First-principles data

OsAs4 (space group C2221) by DFT (PBEsol) => cell volume per atom 18.9 Å^3/atom
SrGaB2S5O (space group P1) by DFT (PBEsol) => cell volume per atom 18.6 Å^3/atom
Ca2H3Br (space group P-3m1, No. 164) by DFT (PBEsol) => cell volume per atom 14.4 Å^3/atom
V2Co3Al (space group P4/mmm) by HSE12s (remark: doubtful) => cell volume per atom 12.7 Å^3/atom
CaRh2Zn2B (space group P4/mmm, No. 123) by TPSS => cell volume per atom 15.8 Å^3/atom
LiAgTa2O6 (space group R3) by DFT (PBEsol) => cell volume per atom 11.4 Å^3/atom
TaV5Se4 (space group Cmmm, No. 65) by rVV10 => cell volume per atom 17.6 Å^3/atom
W2AlNi (space group Pmm2, No. 25) by HSE06 hybrid DFT => cell volume per atom 14.2 Å^3/atom
Co2AlGe2 (space group P-3m1, No. 164), ε_biax = +2% in the (0001) plane by DFT-LDA => cell volume per atom 13.3 Å^3/atom
ZrV2C (space group P63/mmc) by r2SCAN meta-GGA => cell volume per atom 13.8 Å^3/atom
Y6Zn2Al3In (space group I4mm, No. 107) by SG4 => cell volume per atom 23.0 Å^3/atom
HfNi2Si2 (space group I4/mmm, No. 139), at p = 10 GPa by r2SCAN+rVV10 => cell volume per atom 12.6 Å^3/atom
2H-MoTe2 (space group P6_3/mmc, No. 194), ε_biax = -3% in the (0001) plane by r2SCAN+rVV10 => cell volume per atom 24.7 Å^3/atom [lab value: unstrained MoTe2 (P63/mmc): volume = 24.96 Å³/atom (diffraction)]
LaIrGa3 (space group I4mm, No. 107) by SOGGA => cell volume per atom 19.2 Å^3/atom
GaAl3P2As2 (space group Pmm2, No. 25), at p = 3 GPa by HSE06 hybrid DFT => cell volume per atom 20.9 Å^3/atom
Cu2InGaTe2Se2 (space group P1) by HISS => cell volume per atom 25.8 Å^3/atom